- Ba2RhPdGa (space group P4/nmm): DFT-HSE06 calculated band gap 0.00 eV
- Zr4PtSi (space group P4/mcc): WC calculated band gap 0.00 eV
- NaScS$_2$(11-20) slab (space group R-3m), 3.7 Å film: DFT-HSE06 calculated band gap 3.93 eV
- CaAu$_2$In$_2$(1 0 0) slab (space group I4/mmm), 6.5 Å film: rMS-RPBEl calculated band gap 0.00 eV
- ScNbO$_4$ (scandium niobate) (space group C2/m), (1 1 0) face, 11.1 Å film: DFT (LDA) calculated band gap 3.39 eV [measured: bulk ScNbO4 (monoclinic wolframite-type, P2/c): band gap 4.8 eV (powder, UV-vis diffuse reflectance)]
- Y6Al2O (space group Fm-3m), (111) surface, 21.8 Å film: DFT (LDA) calculated band gap 0.00 eV
- YIr$_4$Ga$_6$(0 0 1) slab (space group I-42m), 4.6 Å film: DFT-HSE06 calculated band gap 0.00 eV
- ordered In$_{0.25}$Ga$_{0.25}$Al$_{0.5}$P$_{0.5}$Sb$_{0.5}$ (space group Cm): HSE06@PBE calculated band gap 0.62 eV
- Hf$_2$TiN$_2$ (space group C2/m): SCAN calculated band gap 0.00 eV
- ordered Hf$_{0.25}$Ti$_{0.75}$MoN (space group I4mm): DFT-r2SCAN calculated band gap 0.00 eV
- ordered Cd$_{0.5}$Zn$_{0.5}$Se$_{0.5}$Te$_{0.5}$(0 1 0) slab (space group Cc), 4.3 Å film: DFT-HSE06 calculated band gap 3.02 eV
- CdGa$_2$GeN$_4$ (space group I-42m): evGW0@PBEsol calculated band gap 2.34 eV
- Cs$_2$CaClI$_3$(1 0 0) slab (space group Immm), 10.7 Å film: HISS calculated band gap 4.98 eV
- YScIn$_2$N$_4$(1 0 0) slab (space group I-4m2), 11.8 Å film: DFT-PBEsol calculated band gap 0.91 eV
- Ti$_3$Cu$_4$Si$_2$ (space group P-62m): DFT (LDA) calculated band gap 0.00 eV
- CsBH$_4$ (cesium borohydride) (space group F-43m), (0 0 1) face, 10.8 Å film: DFT-HSE06 calculated band gap 6.64 eV
- ThN (thorium mononitride), film, in (001) orientation,, about 13 Å thick, with Sc for the outermost Th: DFT-HSE06 calculated band gap 0.00 eV
- InGa3AlP5 (space group Cm): HSE12 calculated band gap 2.40 eV
- Ba$_2$Sr$_7$, film, in (10-11) orientation,, about 10 Å thick ({811} on the underlying cubic axes), with Y for the outermost Sr: DFT-PBEsol calculated band gap 0.00 eV
- RuRh$_4$Al$_5$ (space group P4/mmm): DFT-HSE06 calculated band gap 0.00 eV
- AlB$_3$N$_4$(11-20) slab (space group R3m), 4.0 Å film: WC calculated band gap 0.67 eV
- CsLiAg2Br4 (space group I222): DFT-r2SCAN calculated band gap 2.41 eV
- PdSe$_6$I$_2$ (space group P-1): HSE03 calculated band gap 1.43 eV
- ordered Ta$_{0.5}$Nb$_{0.5}$W$_2$ (space group P-3m1): optPBE-vdW calculated band gap 0.00 eV
- Co3Ge2 (space group C2/m): DFT-r2SCAN calculated band gap 0.00 eV
- SrCa2Al, (110) film, about 8 Å thick (on the ordered crystal's own axes), with Sc for the outermost Ca: DFT-PBEsol calculated band gap 0.00 eV
- Tl$_2$TeCl$_4$Br$_2$ (space group I4/m): DFT-PBEsol calculated band gap 2.25 eV
- UGe$_3$(1 1 1) slab (space group Pm-3m), 7.2 Å film: DFT-r2SCAN calculated band gap 0.00 eV [measured: bulk UGe3 (Pm-3m): band gap 0 eV (a metal, no gap)]
- W$_2$IrRh(1 0 0) slab (space group I4/mmm), 7.7 Å film: DFT-r2SCAN calculated band gap 0.00 eV
- MnGaB(1 0 0) slab (space group Cmmm), 8.4 Å film: HISS calculated band gap 0.00 eV
- Li$_3$ScBi$_2$ (space group C2/m): DFT-HSE06 calculated band gap 0.00 eV
- CuAgSn$_8$ (space group C222): DFT-HSE06 calculated band gap 0.00 eV